{"compound": "orthorhombic gallium sesquiselenide", "experiment": "Ga2Se3 (Cc): bulk modulus = 51 GPa (powder, high-pressure X-ray diffraction)", "method": "r2SCAN+rVV10", "compression modulus [GPa]": 38}
{"compound": "VIr3", "space_group": "P6_3/mmc, no. 194", "method": "PBE", "compression modulus [GPa]": 323}
{"compound": "Sc2Ti5B6N4", "space_group": "R-3m, no. 166", "method": "PBE", "compression modulus [GPa]": 245}
{"compound": "ZrP", "space_group": "Fm-3m", "system": "no spin", "method": "r2SCAN", "compression modulus [GPa]": 142}
{"compound": "NiAsSe", "space_group": "P2_13, no. 198", "method": "r2SCAN", "compression modulus [GPa]": 109}
{"compound": "TaO(AsO4)", "space_group": "P4/n, no. 85", "method": "PBE", "compression modulus [GPa]": 63}
{"compound": "rock-salt ScN", "space_group": "Fm-3m", "experiment": "bulk modulus = 221 GPa (powder, synchrotron XRD in a diamond anvil cell to 53.9 GPa)", "method": "r2SCAN", "compression modulus [GPa]": 213}
{"compound": "C15 GdRh2", "method": "r2SCAN", "compression modulus [GPa]": 163}
{"compound": "Y2Ir3PtGa4", "space_group": "P-4m2, no. 115", "method": "PBE", "compression modulus [GPa]": 141}
{"compound": "beryllium phosphorus nitride", "space_group": "I-42d, no. 122", "method": "PBE", "compression modulus [GPa]": 239}
{"compound": "scandium orthoarsenate", "space_group": "I4_1/a, no. 88", "method": "PBE", "compression modulus [GPa]": 153}
{"compound": "Ni4GaGe", "space_group": "Pmc21", "method": "r2SCAN", "compression modulus [GPa]": 191}
{"compound": "KSnI3", "space_group": "Pnma", "method": "r2SCAN", "compression modulus [GPa]": 14}
{"compound": "LiRh2O4 spinel", "method": "r2SCAN", "compression modulus [GPa]": 125}
{"compound": "GdFe2Si2", "space_group": "I4/mmm, no. 139", "method": "r2SCAN+rVV10", "compression modulus [GPa]": 130}
{"compound": "SrCu2Sb2", "space_group": "P4/nmm, no. 129", "method": "r2SCAN", "compression modulus [GPa]": 67}